Calculated properties

Compound & Symmetry & Case & Theory & Result & experimental value \\
\hline
tetragonal BaAgSeF & P4/nmm & ε_[100] = +3%, uniaxial & M06-SX & calculated smallest direct gap 2.304 eV & - \\
rucklidgeite (PbBi2Te4) & - & - & LDA & calculated smallest direct gap 0.498 eV & - \\
orthorhombic InGaS3 & Cmc21 & under biaxial strain of -0.75% in the (010) plane & HSE06+D3 & calculated smallest direct gap 3.164 eV; energy relative to the unstrained cell 1.175 meV/atom; mean in-plane stress, positive in tension -1.040 GPa & unstrained InGaS3 (P61): band gap = 2.73 eV (imaging spectroscopic ellipsometry) \\
Ag2ZrCl6 & R-3 & +1% biaxial strain in the (0001) plane & r²SCAN+D3(BJ) & calculated smallest direct gap 3.094 eV & - \\